First-principles data

We ran r2SCAN on hexagonal elpasolite Cs2NaAlF6 (R-3m) and found that its centre of gravity of the occupied Cs p-orbital PDOS is -4.29 eV and its E_min(F p band) − E_max(Cs p band) is -0.52 eV. When orthorhombic B2 Co1 Ta1 (Pnma, orthorhombic) is calculated with PBE, the B_0 is 295 GPa. We ran r²SCAN+rVV10 on tetragonal F1 Mn3 P3 Sr2 (P4/nmm, tetragonal) and found that its theoretical density is 4.44 g cm⁻³ and its crystal binding energy relative to isolated atoms is 4.44 eV atom⁻¹. When rhombohedral Mg2 Mn1 O6 Re1 (R3, rhombohedral) is calculated with r2SCAN (remark: the magnetic order is undecided), the magnetic moment is 0.00 Bohr magnetons per atom. We ran PBE on orthorhombic Li₂CrO₄ (lithium chromate) (Fddd, orthorhombic) and found that its calculated minimum direct band gap is 2.89 eV. When tetragonal Cl5 Rb1 Sn2 (I4/mcm, tetragonal) is calculated with HSEsol, the calculated minimum direct band gap is 3.78 eV, the bandgap calculated with spin–orbit coupling (SOC) is 3.66 eV, the theoretical density is 3.66 g cm⁻³ and the energy above the lowest-energy combination of other phases is -15 meV per atom. When Mg2RhH5 (P4/nmm) is calculated with r²SCAN+rVV10, the theoretical density is 3.68 g cm⁻³, the energy above the lowest-energy combination of other phases is -45 meV per atom and the crystal binding energy relative to isolated atoms is 3.03 eV atom⁻¹. We ran HSE06 on monoclinic NaIO₄ (sodium periodate) (P2₁/c, monoclinic) and found that its calculated bandgap energy is 2.85 eV. When LiNbO3-type PbZnO₃ (R3c, rhombohedral) is calculated with r2SCAN, the average volume per atom is 12.2 A^3/atom. When Ta2TcFe (Fm-3m) is calculated with PBE, the calculated bandgap energy is 0.00 eV. We ran RPBE on Ti2GaC MAX phase (P63/mmc) (compare: mixture) and found that its V_0 (RPBE) is 14.12 A^3/atom and its E_form (GGA-RPBE) is -0.739 eV atom⁻¹. We ran r²SCAN+U on monoclinic O5 Rb1 Tc1 V1 (C2/c, monoclinic) and found that its average volume per atom is 14.2 A^3/atom. When orthorhombic Mn1 Pd1 Y1 (Imma, orthorhombic) is calculated with r2SCAN, the magnetic moment is 0.00 Bohr magnetons per atom. When rhombohedral K4 P1 Rb2 Sb1 (R3̄m, rhombohedral) is calculated with r2SCAN, the r2SCAN high-frequency relative permittivity is 5.60. We ran r²SCAN+rVV10 on rhombohedral Fe3 Mg4 O7 (R3, rhombohedral) and found that its theoretical density is 4.76 g cm⁻³, its energy above the lowest-energy combination of other phases is 75 meV per atom and its crystal binding energy relative to isolated atoms is 5.28 eV atom⁻¹. When TlIO4 (I41/a) is calculated with HSE06, the calculated bandgap energy is 3.76 eV. We ran r2SCAN on hexagonal Co1 K1 O3 (P6₃/mmc, hexagonal) and found that its max. atomic moment is 1.13 Bohr magnetons, its J_s is 0.35 T, its absolute DOS spin polarization at E_F is 100 % and its energy gain of the FM state over the most stable alternative spin configuration is 4 meV per magnetic atom. We ran PBE+U on monoclinic Co1 F5 Sr1 (C2/c, monoclinic) and found that its formation enthalpy is -3.08 eV atom⁻¹. We ran PBE on CeRu2Al5 (Immm) and found that its magnetic moment is 0.00 Bohr magnetons per atom. When orthorhombic FeB (iron monoboride) (Cmcm, orthorhombic) is calculated with PBE, the average volume per atom is 8.0 A^3/atom. When FeB (Pnma) is measured, the volume is 8.23 Å³/atom (300 K, diffraction). When rhombohedral Fe3 Pt1 Y2 (R3̄m, rhombohedral) is calculated with PBE, the theoretical density is 8.78 g cm⁻³, the energy above the lowest-energy combination of other phases is 74 meV per atom, the crystal binding energy relative to isolated atoms is 5.17 eV atom⁻¹ and the DOS at the Fermi level is 0.65 per eV per atom. We ran PBE on Mn3Rh3GaSi2 (P-62m) and found that its formation enthalpy is -0.43 eV atom⁻¹. When tetragonal Ba1 Ge1 Ir2 Si1 (P4/nmm, tetragonal) is calculated with r2SCAN, the magnetic moment is 0.00 Bohr magnetons per atom. When orthorhombic Cu1 F6 Mn2 (Pca2₁, orthorhombic) is calculated with r²SCAN+U, the B_0 is 91 GPa. When tetragonal Ba3 Fe1 Ir1 O7 (I4mm, tetragonal) is calculated with r2SCAN (remark: the magnetic order is undecided), the max. atomic moment is 3.55 Bohr magnetons, the J_s is 0.00 T, the absolute DOS spin polarization at E_F is 0.0 % and the energy gain of the FM state over the most stable alternative spin configuration is -0.8 meV per magnetic atom. When cubic Co6 Ir1 Pd1 (Fm3̄m, cubic) is calculated with PBE, the magnetic moment is 1.44 Bohr magnetons per atom. When LiCaBN2 (P4/nmm) is calculated with r²SCAN+rVV10, the average volume per atom is 12.4 A^3/atom. We ran HSE06 on Li4Cu2S3 (Cmcm) and found that its calculated minimum direct band gap is 3.10 eV. When rhombohedral F6 Ga1 Ta1 (R3, rhombohedral) (nonmagnetic calculation) is calculated with r2SCAN, the average volume per atom is 18.2 A^3/atom. When CuZn2AlSe4 (I-4) is calculated with DD-r²SCANH with spin-orbit coupling, the excess of the smallest direct bandgap over the fundamental bandgap at the DD-r2SCANH level is 0.00 eV. We ran r²SCAN+D4 on triclinic Au1 F8 Sb1 (P1̄, triclinic) and found that its magnetic moment is 0.00 Bohr magnetons per atom. We ran r2SCAN on rhombohedral Eu1 Li5 S4 (R3̄m, rhombohedral) (remark: the magnetic order is undecided) and found that its max. atomic moment is 6.27 Bohr magnetons, its J_s is 0.38 T and its absolute DOS spin polarization at E_F is 100 %.